r²SCAN run on tetragonal Pt₃KSi (space group P4mm) finished: ρ = 11.73 g/cm³, cohesive energy (E_coh) = 4.96 eV atom⁻¹, DOS at the Fermi level = 0.39 per eV per atom
r²SCAN+rVV10 run on hexagonal BaSiO₂Cl₂ (space group P6₃/mmc) finished: calculated smallest valence-to-conduction band separation at the same k-point = 4.57 eV
GGA-PBE run on AuCu3-type Pd₃Mg finished: volume per atom = 15.6 Å³ per atom
r²SCAN+U run on orthorhombic CrCoCl₄ (space group Fdd2) finished: maximum atomic magnetic moment μ_max = 3.44 μB, saturation magnetization = 0.09 T, energetic preference for ferromagnetism over the lowest-lying alternative ordering = -20.9 meV per magnetic atom
r²SCAN run on monoclinic molybdenum sesquisulfide (Mo₂S₃) (space group P2₁/m) finished: ρ = 5.72 g/cm³, formation energy with respect to competing phases = 63 meV per atom, cohesive energy (E_coh) = 4.82 eV atom⁻¹, DOS at the Fermi level = 0.33 per eV per atom; vs observed: density = 5.75 g/cm³ (pycnometry)
r²SCAN run on tetragonal MnLaPO (space group P4/nmm) finished: ρ = 5.49 g/cm³, cohesive energy (E_coh) = 5.58 eV atom⁻¹
r²SCAN+rVV10 run on orthorhombic palladium disulfide finished: heat of formation = -0.34 eV atom⁻¹; vs observed: formation enthalpy = -18.7 kcal/mol (298 K)
r²SCAN run on monoclinic Fe₂CoSe₄ (space group C2/m) finished: net magnetization = 0.15 μB per atom
r²SCAN run on tetragonal CoVK₂As₂ (space group P4̄m2) finished: heat of formation = -0.47 eV atom⁻¹
r²SCAN run on SrRu2Ge2 (space group I4/mmm) finished: heat of formation = -0.55 eV atom⁻¹
r²SCAN run on orthorhombic Mn₃As₂ (space group Pmc2₁) finished: net magnetization = 0.00 μB per atom; vs observed: Mn3As2 (C2/m): net moment = 0.198 μB/atom (in a field of 10 kOe, at a low temperature, by magnetometry, on a powder)
r²SCAN run on orthorhombic vanadium antimonate (VSbO₄) (space group Cmmm) finished: heat of formation = -2.05 eV atom⁻¹
r²SCAN run on tetragonal FeRbBrCl₂ (space group I4/mcm) finished: heat of formation = -1.47 eV atom⁻¹
r²SCAN+U run on orthorhombic Fe₂CdLaO₆ (space group Pmc2₁) finished: volume per atom = 11.5 Å³ per atom
r²SCAN run on cinnabar (mercury sulfide) finished: shear modulus = 11 GPa, Young's modulus = 28 GPa
r²SCAN run on tetragonal Ti₃Bi₂La₂O₁₂ (space group I4/mmm) finished: net magnetization = 0.00 μB per atom
r²SCAN+U run on NiMnFeO4 (space group Imma) finished: maximum atomic magnetic moment μ_max = 3.68 μB, saturation magnetization = 0.16 T, energetic preference for ferromagnetism over the lowest-lying alternative ordering = -166 meV per magnetic atom
r²SCAN+rVV10 run on Ag3PSe4 (space group I-42m) finished: net magnetization = 0.00 μB per atom
a search for the first decomposition (r²SCAN+U), in part estimated by learned potentials run on Cs3MnO4 (space group P21/m) (remark: the crystal is unstable) finished: O₂ release energy = 5.37 eV per molecule
r²SCAN run on tetragonal Cu₂SrGe₂ (space group P4/nmm) finished: net magnetization = 0.00 μB per atom
r²SCAN run on orthorhombic Ti₂ThN₄ (space group Pnma) finished: heat of formation = -1.83 eV atom⁻¹
r²SCAN+rVV10 run on Cs2PdI4 (space group P4/mmm) finished: net magnetization = 0.00 μB per atom
r²SCAN+rVV10 run on orthorhombic strontium bromide iodide (SrIBr) (space group Pbcm) finished: net magnetization = 0.00 μB per atom
r²SCAN run on NaCu2TiO4 (space group I-42m) finished: net magnetization = 0.12 μB per atom